Formula & Space group & Case & observed & Functional & Remark & Result \\
\hline
Ta$_{9}$Ir & #12 & +1% uniaxial strain along [010] & - & r2SCAN & - & average volume per atom 17.6 Å³ per atom \\
WCoNi$_{2}$Al$_{4}$ & #123 & - & - & PBEsol & - & density of states within about 0.2 eV of the Fermi energy 0.643 states/eV per atom; near-E$_{F}$ spin polarization -17.47 %; largest local spin magnetic moment μ$_{spin}$ 0.620 μB \\
MgYNO & Pca21 & on the lattice of MgLaNO & - & r2SCAN & - & conduction-band effective mass 0.39 m0 \\
Ba$_{3}$GaAlSn$_{2}$ & #44 & - & - & HSE06 & - & calculated energy band gap 0.00 eV \\
HfZr2S5Te & P1 & -1% biaxial strain in the (001) plane & - & HSE06+D3 & - & distance from Hf to its farthest first-shell neighbor 2.532 Å; perpendicular strain ε$_{⊥}$ along the (001) normal 0.383 % \\
BiInO3 & Pna21 & - & - & HSE06+BSE & - & 589 nm reflectivity 19.73 %; refractive index n (λ = 589 nm) 2.598 \\
PbHg2ZnSe4 & R3m & - & - & r2SCAN & - & average volume per atom 29.9 Å³ per atom \\
W$_{2}$Mo$_{2}$Se$_{3}$Te$_{5}$ & #156 & -1.5% biaxial strain in the (0001) plane & - & rev-vdW-DF2 & - & average volume per atom 22.9 Å³ per atom \\
UCo$_{2}$Ni$_{2}$In & #44 & - & - & AM05 & - & density of states within about 0.2 eV of the Fermi energy 0.853 states/eV per atom \\
LiTaRuSi & #216 & - & - & LDA & without LO-TO splitting & highest-frequency Γ mode without LO–TO splitting 477 cm⁻¹ \\
Cu$_{4}$Zn$_{5}$ & #139 & - & - & PBEsol & - & formation energy -0.08 eV/atom \\
BiTaS4 & P2/m & - & - & HSE06+D3(BJ) & without LO-TO splitting & highest-frequency Γ mode without LO–TO splitting 366 cm⁻¹ \\
Ga$_{2}$AlN$_{2}$P & #44 & - & - & PET-MAD-S 1.6 (machine-learned potential) & - & formation energy -0.64 eV/atom \\
hafnium oxide & #205 & on the lattice of PtO2 & - & r2SCAN & - & average nearest-neighbour interatomic distance 2.014 Å; average distance from the Hf site to its 6 nearest neighbors 2.014 Å \\
MoPtSe2Te2 & P-3m1 & - & - & PBEsol+DMFT & - & largest persistent d-electron local moment in the paramagnet 0.232 μB; largest instantaneous d-shell magnetic moment 1.872 μB; m*/m$_{band}$ 1.182 \\
Ba$_{2}$In & #189 & - & - & HSE12 & - & calculated energy band gap 0.00 eV \\
TiSn$_{3}$S$_{7}$Se & #160 & +2% uniaxial strain along [0001], other dimensions held & - & r2SCAN & - & calculated minimum direct band gap 0.833 eV \\
Cs2InF5 & P4/mmm & - & - & SevenNet-0 (machine-learned potential) & - & wavenumber of the lowest-lying optical phonon at the Brillouin zone centre (negative if imaginary) 35.24 cm⁻¹ \\
IrBiSe & #198 & +1.6% uniaxial strain along [111], other dimensions held & - & MS1 & - & harmonic mean of the directional hole effective masses 0.343 m0 \\
Y$_{2}$Sc$_{2}$BiSe$_{3}$ & #65 & - & - & PET-MAD-S 1.6 (machine-learned potential) & - & average volume per atom 23.9 Å³ per atom \\
Na2Se & Cmcm & on the lattice of Ag2Se & - & PBEsol & - & average nearest-neighbour interatomic distance 2.787 Å; average distance from the Na site to the atoms in its nearest-neighbour shell 2.984 Å \\
Nb$_{6}$CuP$_{2}$ & #189 & - & - & HSE06 & without LO-TO splitting & highest-frequency Γ mode without LO–TO splitting 371 cm⁻¹ \\
ZrMoWN$_{3}$ & #44 & on the lattice of ZrMoCrN3 & - & HSE06 & - & calculated energy band gap 0.00 eV \\
CuAgSbO3 & Pc & on the lattice of CuAgBiO3 & - & BEEF-vdW & - & conduction-band effective mass 1.97 m0 \\
Ca$_{4}$CoNi$_{3}$Ga$_{8}$ & #8 & on the lattice of Ba4CoNi3Ga8 & - & SG4 & - & density of states within about 0.4 eV of the Fermi energy 0.623 states/eV per atom \\
Na2Se5 & C2/m & +0.75% shear strain between [001] and [010] & - & MACE-MPA-0 (machine-learned potential) & - & energy difference ΔE with respect to the unstrained lattice 0.030 meV atom⁻¹; shear stress component 0.045 GPa \\
ScCo$_{2}$Sn & #123 & P4/mmm order with 67% unlike pairs & ScCo2Sn (Fm-3m): saturation moment per atom = 0.255 μB (at 4.2 or 5 K) & HSE12s & - & total magnetic moment per atom 0.47 Bohr magnetons per atom \\
β-quartz germanium dioxide & - & - & - & r2SCAN & doubtful & harmonic mean of the directional hole effective masses 3.505 m0 \\
SiP2O7 & P63/m & +2% biaxial strain in the (0001) plane & unstrained SiP2O7 (P21/c): volume = 10.88 Å³/atom (diffraction) & revTPSS & - & average volume per atom 12.2 Å³ per atom \\
RuO4 & C2/c & +2% biaxial strain in the (001) plane, other dimensions held & - & r²SCAN+D3(BJ) & - & calculated energy band gap 2.63 eV \\
C$_{4}$Si & #160 & +2.4% uniaxial strain along [0001] & - & PET-MAD-S 1.6+D3(BJ) (machine-learned potential) & - & average volume per atom 7.6 Å³ per atom \\
Cs2NaMnH6 & P-3m1 & +3% biaxial strain in the (0001) plane, other dimensions held & - & B1WC & - & largest local spin magnetic moment μ$_{spin}$ 2.106 μB \\